| compound | space group | case | theory | remark | ω_max(Γ) [cm-1] | expt. |
|---|---|---|---|---|---|---|
| β-Ga2Se3 | - | (010) plane strained biaxially by +4.5%, remaining dimensions unchanged | PBEsol | without LO-TO splitting | 267 | - |
| orthorhombic Na3Li3TePo2 | Imm2 | - | r2SCAN | without LO-TO splitting | 261 | - |
| NbZr2C | Cmcm | +3% biaxial strain in the (010) plane, other dimensions held | r2SCAN | without LO-TO splitting | 448 | - |
| hexagonal Ti4ZnInN2 | P-6m2 | -3% uniaxial deformation along [1-100], cell otherwise fixed | PET-MAD-S 1.6 (machine-learned potential) | without LO-TO splitting | 619 | - |
| rhombohedral BaNi3 | R-3m | uniaxial strain ε = +1% along [0001] | r2SCAN | without LO-TO splitting | 265 | - |
| Li8Al | I4/mmm | on the lattice of Ag8Al | r2SCAN | without LO-TO splitting | 383 | - |
| tetragonal YRh2GeAs | I4mm | - | PBEsol | without LO-TO splitting | 287 | - |
| mitrofanovite Pt3Te4 | R-3m | - | rVV10 | without LO-TO splitting | 144 | Pt3Te4 (R-3m): highest zone-centre phonon = 187.2 cm⁻¹ (film, Raman) |
| orthorhombic LaYC4 | Cmmm | - | PBEsol | without LO-TO splitting | 1672 | - |
| orthorhombic Ga2BiAsO8 | Cmmm | in the unit cell of Ga2BiSbO8 | PBEsol | doubtful: differences from other cells or methods may come from unequal k-meshes, smearings or other settings; without LO-TO splitting | 669 | - |
| trigonal BaVBiO6 | P312 | - | PBEsol | without LO-TO splitting | 655 | - |
| rhombohedral NbCr2C2 | R-3m | uniaxial strain ε = +0.75% along [1-100] | PBEsol | without LO-TO splitting | 628 | - |
| Nb5Hf | C2/m | -1.5% uniaxial strain along [100] | PBEsol | without LO-TO splitting | 199 | - |
| CuZrSn | P63mc | - | PBEsol | without LO-TO splitting | 219 | - |
| In3Ga2P4As | Imm2 | -1% biaxial strain in the (001) plane | r2SCAN | without LO-TO splitting | 357 | - |
| tetragonal BSi2As | I-42d | under 1.5 GPa | LDA | without LO-TO splitting | 766 | - |